First-principles data

Within RPBE//rev-vdW-DF2, Si2H6(ads) → SiH3SiH2(ads) + H(ads) on acetylacetonate-covered Ir(111) (3.1 ligands/nm²) (1.61 nm² cell, acac: acetylacetonate) (remark: the layer rearranges into a lower form than its reference; the layer rearranges into a higher form than its reference, and a lower one may exist; the layer has a lower arrangement that the search missed; the barrier may be too high, as the path starts above the reactants' lowest state; the search may have missed a lower arrangement of the layer; the saddle is mainly another motion than the bond's breaking) is found to have an activation energy of the reverse reaction from the separately adsorbed products of 1.53 eV. The reaction Si-H* + Ti(NMe2)4 → Si-Ti(NMe2)3* + HNMe2 (ligand exchange on a hydrogen-ended surface) on H-covered Si(100)-(2×1) at 1 ML (one H per dimer atom) (A = 1.18 nm² per surface cell) was studied in RPBE//r2SCAN+rVV10 (remark: not checked against measurements; a lower path may exist), where its activation barrier from the adsorbed state equals 0.71 eV, its transition state energy with respect to the isolated reactants equals 1.22 eV, its E_b,rev referenced to the adsorbed products equals -0.29 eV and its E_a,overall incl. desorption (largest energy increase from any state to a later one) equals 1.50 eV. PbTaSe2 [#187] was studied in r2SCAN (remark: the lattice has imaginary phonons at 295 K in one or more functionals), where its lattice parameter a equals 3.470 Å and its length of lattice vector c equals 9.414 Å. In the lab, PbTaSe2 (P-6m2) shows a = 3.447, c = 9.353 Å (295 K, powder X-ray diffraction). The band of the wag of NH2 bonded to Hf and Si (the 3rd highest in wavenumber of 3 such; one mode per cell) at the reacting site before the step N-HfCl3* + NH3 → N-HfCl2(NH2)* + HCl (earlier: HfCl4 binds at N-H and loses Cl as HCl) on NH2/NH-terminated β-Si3N4(0001) (6.0 NH2 nm⁻², 6.0 NH nm⁻²) (in-plane cell area of 1.5 nm²) was studied in PBEsol (remark: not checked against measurements; less sure, as it couples to atoms that were held), where its out-of-plane IR intensity per cell equals 16 km/mol. Within LAK with a full core hole on r2SCAN geometries, a random O atom in amorphous InGaZnO4 (defect-free) (remark: such values missed their lab check; a learned potential made the glass) is found to have a mean O K-edge absorption onset over the 7 sites bonded to 1 In, 1 Ga and 2 Zn (cross-section threshold 0.25 Mb, 1 eV broadening, calibrated to the measured ZnO peak) of 532.21 eV, a mean O K-edge centroid energy for 64 sites (528–548 eV window, 1 eV broadening, calibrated against the experimental ZnO peak) of 538.53 eV, an O K-edge absorption centroid (528–548 eV, 1 eV broadening, calibrated to the measured ZnO peak, minimum over 64 sites) of 537.96 eV, a centroid energy E_c of the O K-edge X-ray absorption spectrum (integration window 528–548 eV, 1 eV broadening, measured ZnO peak as energy calibrant, largest value for 64 sites) of 539.25 eV, an O K-edge centroid scatter (1σ, 64 sites) of 0.28 eV and a mean O K-edge absorption centroid energy of the 5 O atoms bonded to 2 Ga and 1 Zn (window 528–548 eV, broadening 1 eV, energy scale calibrated to the measured peak of ZnO) of 538.64 eV. Within RPBE on rescaled rev-vdW-DF2 geometries, subsurface H interstitial in Rh(111) (H coverage 14.2 atoms/nm² (8 per cell), most weakly bound atom at its most stable site 2.15–4.3 Å below the surface, the rest staying adsorbed) (remark: the same calculation in rev-vdW-DF2 missed its lab check on pure metals) is found to have a ΔE relative to on-surface H of 0.69 eV. Rh at the Hf position in baddeleyite-type HfO2 (net spin moment: 0 μB for charge -1, 1 μB for charge -2) was studied in DD-r2SCAN, where its ΔQ in the one-dimensional configuration coordinate diagram (-1/-2) equals 2.66 amu^½ Å and its largest single-atom relaxation between charge states -1 and -2 equals 0.32 Å. Os vacancy in OsAl [Pm-3m] was studied in RPBE (remark: the same calculation in r2SCAN missed its lab check on diffusion in compounds; uses lower magnetic states in which it wasn't relaxed), where its defect formation energy (effective), E_f^eff, for the on-stoichiometry crystal at 300 °C equals 1.34 eV. A pair made of Si at the As position and Si at the Ga position in ZB GaAs (charge 0, C3v symmetry, atom: one of the defect's two Si, with 1 Si and 3 Ga as neighbours) was studied in r2SCAN, where its Einstein wavenumber ν̃_E in the stiffest direction with the remaining atoms held fixed equals 351 cm^-1, its second-highest vibrational wavenumber from the single-atom partial Hessian (all other atoms frozen) equals 349 cm^-1 and its single-atom vibrational frequency in the softest direction with all other atoms frozen equals 349 cm^-1. Within r2SCAN-D4//ωB97X-D3(BJ), the ClO + F⁻ channel of DEA to gaseous ClOF (remark: not checked against measurements) is found to have a thermochemical threshold at 0 K of -1.60 eV. Within HSE06, C on Zr's site in ZrO2 [Pca21] is found to have a shortest C–O bond length, q = +4 of 1.24 Å, an off-center displacement of C (charge state +4) of 1.16 Å, a shortest C–O bond length, q = +2 of 1.27 Å, an off-center displacement of C (charge state +2) of 1.31 Å, a shortest C–O bond length, q = 0 of 1.28 Å and an off-center displacement of C (charge state 0) of 1.29 Å. Within r2SCAN + T-matrix and Boltzmann transport, C at the B position in zinc blende BP [#216] (electrically neutral, paramagnetic with 1 unpaired e⁻) (remark: this method missed its lab check; leaves out scattering by the defect's spin or reorientation; sensitive to a small gap between the defect's levels) is found to have a critical defect concentration for a 10% drop in κ_L at room temperature of 6.6e+19 cm^-3 and a critical defect concentration for a 50% drop in κ_L at room temperature of 8.8e+20 cm^-3. Interstitial Ta in 1T-HfS2 [P-3m1] was studied in HSE06, where its shortest Ta–S bond length, q = +5 equals 2.44 Å, its shortest Ta–S bond length, q = +4 equals 2.46 Å, its shortest Ta–S bond length, q = +3 equals 2.49 Å, its shortest Ta–S bond length, q = +2 equals 2.52 Å, its shortest Ta–S bond length, q = +1 equals 2.52 Å and its shortest Ta–S bond length, q = 0 equals 2.52 Å. the reaction cyclo[C(C(C)(CH2))CCC(CH3)(O)CHCH]* → cyclo[C(C(C)(CH))CCC(CH3)(O)CHCH]* + H* on Ru(10-11) was studied in r2SCAN+rVV10//rev-vdW-DF2 (remark: the same calculation in rev-vdW-DF2 missed its lab check), where its forward activation barrier from the adsorbed reactant equals 0.75 eV. a substitutional chlorine impurity (Cl_O) in amorphous In-Ga-Zn-O of composition In:Ga:Zn = 2:1:2 (parent site O, CN = 4: Ga 1.82 Å, In 2.17 Å, In 2.27 Å, In 2.31 Å, Fermi level: CBM, references: ½Cl2, ½O2) was studied in r2SCAN (remark: a learned potential made the glass; not checked against measurements; one site in one model), where its formation energy in charge state +1 equals 2.23 eV. the polar dissociation of an isolated ReO3H molecule to ReO3⁻ and H⁺ by electron impact was studied in CCSD(T)//ωB97X-D3(BJ) (remark: not checked against measurements; some of this molecule's thresholds have a large triples correction), where its thermochemical threshold at 0 K equals 13.57 eV. Within HISS, V_O + N near the interface of a-HfO2 on a-In3GaZn2O8 (a-In3GaZn2O8 side of interface 2, d = 0.5 Å) (remark: one site in one model; a metastable level in HSE06; the glass itself may hold the carrier; the same calculation in HSE06 missed its lab check) is found to have an E_t − E_v (+1/0), a-In3GaZn2O8 of 2.87 eV. Within r2SCAN-D4//ωB97X-D3(BJ), the gas-phase ion-pair formation e⁻ + SnMe3(CH2Ph) → SnMe3⁺ + CH2Ph⁻ + e⁻ (remark: not checked against measurements) is found to have a thermochemical threshold at 0 K of 7.83 eV. Within ωB97M-V//ωB97X-D3(BJ), the gas-phase ion-pair formation e⁻ + Mo(SiMe3)F5 → Mo(SiMe3)F4⁺ (rearranged) + F⁻ + e⁻ (remark: not checked against measurements; the neutral has a lower form) is found to have a thermochemical threshold at 0 K of 6.98 eV. interstitial hydrogen near the interfaces of SiO2 with the two polar faces of GaN (SiO2 on N-face GaN(000-1), interface 2, 2.2 Å deep in the GaN, 1 N neighbours for q = +1, 3 Ga for q = -1) was studied in HISS (remark: one site in one model; shallow levels aren't counted), where its stable defect charge at E_F − E_V = 0, with E_V that of GaN equals 1 e and its stable defect charge state at E_F = E_C of GaN equals -1 e. the gas-phase reaction CH3NCHC(CH2)OH → CH2CCHNCH2 + H2O was studied in PBE0-D3(BJ), where its magnitude of the imaginary frequency at the transition state equals 683 cm^-1, its stretched C-H bond length in the TS geometry (bond breaking) equals 1.716 Å, its stretched C-O bond length in the TS geometry (bond breaking) equals 1.65 Å and its O–H distance in the transition state, forming bond equals 1.045 Å. Within r2SCAN+rVV10, the band of the bend of CH bonded to two C and Hf (the 4th highest in wavenumber of 5 such; 6 modes per cell) at the reacting site after the step O-H* + Hf(MeCp)2Me(OMe) → O-Hf(MeCp)2(OMe)* + CH4 on low-cristobalite SiO2(101) (single-silanol coverage: 4.9 nm⁻²) (in-plane cell area of 1.6 nm²) (remark: such values missed their lab check in r2SCAN+rVV10; the product may have lower forms) is found to have a lowest harmonic frequency in the band of 818 cm^-1, a maximum harmonic wavenumber among the band's modes of 917 cm^-1, a harmonic vibrational frequency for an electric field normal to the surface of 831 cm^-1 and a harmonic vibrational frequency (E ∥ surface) of 859 cm^-1. A pair made of W at the In position and the O self-interstitial in bixbyite In2O3 [#206] (In site (6 × O, 2.13–2.23 Å), q = +3) was studied in r2SCAN (remark: such values missed their lab check), where its initial-state chemical shift of the oxygen 1s binding energy for one atom 2.9 Å from the centre of the defect, referenced to the perfect lattice equals 1.89 eV, its initial-state chemical shift of the oxygen 1s binding energy for one atom 3.5 Å from the centre of the defect, referenced to the perfect lattice equals 1.03 eV, its O 1s binding-energy shift from the defect-free crystal in the initial-state approximation (average of 2 atoms 3.6 Å from the defect center) equals 0.88 eV and its initial-state chemical shift of the oxygen 1s binding energy for one atom 4.0 Å from the centre of the defect, referenced to the perfect lattice equals 1.11 eV. an adatom of Ti on free-standing monolayer GeS (puckered) was studied in r2SCAN+rVV10+SOC (remark: the same atoms are lower as another defect; such values missed their lab check), where its (1+/2+) charge transition level above the VBM equals -0.27 eV, its (1+/2+) charge transition level below the CBM equals 2.22 eV, its charge-state transition energy E(+2/+1) on the absolute vacuum scale equals -5.60 eV, its (0/1+) charge transition level above the VBM equals 0.68 eV, its (0/1+) charge transition level below the CBM equals 1.28 eV and its charge-state transition energy E(+1/0) on the absolute vacuum scale equals -4.66 eV. the aqueous cleavage of the Si-O bond of Si(OSi(OH)3)2F-OSi(OH)3 (a cluster model of SiO2) by water (+3 explicit H2O, pure H2O, associative) was studied in LC-ωPBE-D3(BJ)/SMD//B3LYP-D4 (remark: this method missed its lab check; the change with temperature is unreliable), where its log10 of the reaction rate per bond in 1/s from the Eyring equation for pure water at 80 °C equals 3.2 and its log10 of the reaction rate per bond in 1/s from the Eyring equation for pure water at 160 °C equals 3.2. Within HSE06 ΔSCF, a Si atom (bonded to 3 O at 1.61 to 1.63 Å and 1 S at 2.12 Å; bonded to the added S; 3.2 Å into the amorphous SiO2 from the interface) at a Si dangling bond (backed by three O) with added SH (charge 0; 3.3 Å into the amorphous SiO2 from the interface) in a stack of SiO2 on Si(001) (remark: atoms' shifts narrowly missed their lab check; one small model of the interface; the frozen core made Si's shifts 12% too large in test molecules; includes this model's interface dipole) is found to have a ΔE_B(Si 2p) referenced to the mean E_B inside the Si without the defect of 3.74 eV. wurtzite GaN with 8.33% Gd on the cation sublattice ((0001)-oriented film at +2% epitaxial strain, biaxial, one Ga44Gd4N48 special quasirandom structure, uniform switching through the hexagonal layered (h-BN-type) phase) was studied in r2SCAN (remark: not checked against measurements), where its transition-state energy for polarization switching, relative to the initial polar state equals 423.2 meV per formula unit and its energy of the polarization-reversed state with respect to the starting state, for a fixed dopant arrangement equals 0.5 meV per formula unit. An O atom (bonded to 3 Ga at 1.82 to 2.28 Å) in a-Ga2O3 (quenched structure 3, no defects) was studied in r2SCAN with semicore states (remark: such values missed their lab check; a learned potential made the glass), where its ¹⁷O C_Q equals 4.95 MHz. A Ga atom (bonded to 5 O; 2.84 Å from the defect) at interstitial H (charge -1; as a hydroxyl; nearest metals In at 2.4 Å, In at 2.5 Å, In at 2.6 Å, Ga at 2.8 Å and In at 3.1 Å) in amorphous In-Ga oxide (In:Ga = 2:1) was studied in r2SCAN (remark: not checked against measurements; a learned potential made the glass; the structure isn't a minimum in HSE06; it may ionize in a larger cell; metals trap two of the electrons, and in HSE06 such forms are almost never as stable as charge +1; without the cell's charged background, about 0.2 eV higher per unit of positive charge; with the core hole its sign may differ), where its Ga 1s XPS binding energy shift (initial-state approximation) referenced to the mean of all Ga sites in the defect-free film equals -0.21 eV and its Ga 1s binding energy shift without final-state effects, relative to the same atom in the absence of the defect equals -0.01 eV. Within r2SCAN, a surface Si vacancy on Si-terminated Ta2Si(211) (CuAl2 structure) (surface atoms repositioned to the most stable arrangement identified in the cell of the ideal termination) (remark: this method missed its lab check on pure metals' adatoms; this form of the face wouldn't be stable in equilibrium) is found to have a migration barrier along [-111] of 1.43 eV, a Q_∥ (E_f + E_m) for diffusion parallel to [-111], stoichiometric crystal at 300 °C of 1.76 eV, a migration energy barrier transverse to [-111] of 2.66 eV and an activation energy for diffusion perpendicular to [-111] (formation + migration), stoichiometric crystal at 300 °C of 2.99 eV. an isolated pair of neutral Ru and Cs atoms (lowest electronic state found, relative to the separate atoms) was studied in scalar-relativistic ωB97M-V (remark: not checked against measurements), where its interaction potential at an internuclear distance of 2.4 Å equals -0.771 eV. the O-transfer step from adsorbed CH2CO to the Mo(110) surface, CH2CO* → CH2C* + O* was studied in rev-vdW-DF2, where its stretched C-O bond length in the TS geometry (bond breaking) equals 1.79 Å, its ν_imag of the transition state (magnitude, slab frozen) equals 494 cm^-1, its net Bader charge on the adsorbate in the activated complex equals -1.43 e and its ΔZPE‡ (forward) equals -0.06 eV.